When Rb2CdZn2S4(010) surface in C2/m (7.7 Å slab) is calculated with DFT-LDA, the ionization potential (IP) is 4.97 eV.
When a Pd dopant on a Mo site (PdMo) in α-MoO3 in Pnma (25% Pd doping) is calculated with r2SCAN+rVV10, the total spin magnetic moment of the cell is 2.056 μ_B and the largest atomic spin magnetic moment is 0.866 μ_B.
When Ca2RuRhO6(110) surface in C2/m (5.9 Å slab) is calculated with DFT (PBEsol), the net magnetization is 0.10 μB per atom.
When the (100) surface of Y3IrO in Cmcm (7.3 Å film) is calculated with hybrid DFT (HSE06) (remark: doubtful: it includes the strain energy of another functional's geometry), the E_surf is 1.09 J/m^2.
When SrCaCo4B4 in F222 is calculated with MACE-MPA-0 (machine-learned potential), the ΔH_f is -0.26 eV atom⁻¹.
When a Ba dopant on a Sr site (BaSr) in infinite-layer SrCuO2 (substituted fraction x = 1/8) is calculated with optB88-vdW (remark: doubtful: it includes the strain energy of another functional's geometry), the substitution energy is 0.61 eV.
We ran MGGAC on a neutral Cs vacancy (10-fold site) in Cs4SSe in R-3m (24-atom cell) and found that its total spin magnetic moment of the cell is 1.003 μ_B and its largest atomic spin magnetic moment is 0.089 μ_B.
When a S dopant on an As site (SAs) (site 2 of 3) in Al4PAs3 in P3m1 (substituted fraction x = 1/12) is calculated with SevenNet-0 (machine-learned potential), the substitution energy is -0.49 eV.
We ran hybrid DFT (HSE06) on Au substituting for Nb (11-fold site) in Nb5Si3 in Fmmm (1 in 20) and found that its density of states within about 0.4 eV of the Fermi energy is 0.313 states/eV per atom.
Experimentally, KInS2 (C2/c) has a volume of 27.91 Å³/atom (diffraction). We ran DFT (PBEsol) on TlSe-type KInS2 and found that its average volume per atom is 24.8 Å^3/atom.
When KAuSeS in I4/m is calculated with DFT (PBEsol), the electron effective mass m* is 0.65 m_0.
We ran vdW-DF-cx on a Sb dopant on a Sn site (SbSn) in ZrSnS2Se2 in P-3m1 (substituted fraction x = 1/4) (remark: doubtful: the moment doesn't fit the electron count, so bands are partly filled on this k-mesh) and found that its total spin magnetic moment of the cell is 0.552 μ_B and its largest atomic spin magnetic moment is 0.085 μ_B.
We ran r2SCAN+rVV10 on the (11-20) surface of Ag3Al in R-3m (7.2 Å film) and found that its density of states within about 0.2 eV of the Fermi energy is 0.254 states/eV per atom.
When the (100) surface of V3Si2 in P4/mbm (6.3 Å film) is calculated with MS1, the density of states within about 0.2 eV of the Fermi energy is 0.994 states/eV per atom.
When a neutral Co antisite on the Nb site (CoNb) in TaNbCo4 in P-6m2 (36-atom supercell, elemental reference states) is calculated with PET-OMat-S (machine-learned potential), the ΔE_f is 0.39 eV.
When Mg3Y3IrPt2 in P-62m is calculated with DFT (PBEsol), the bulk elastic modulus is 94 GPa.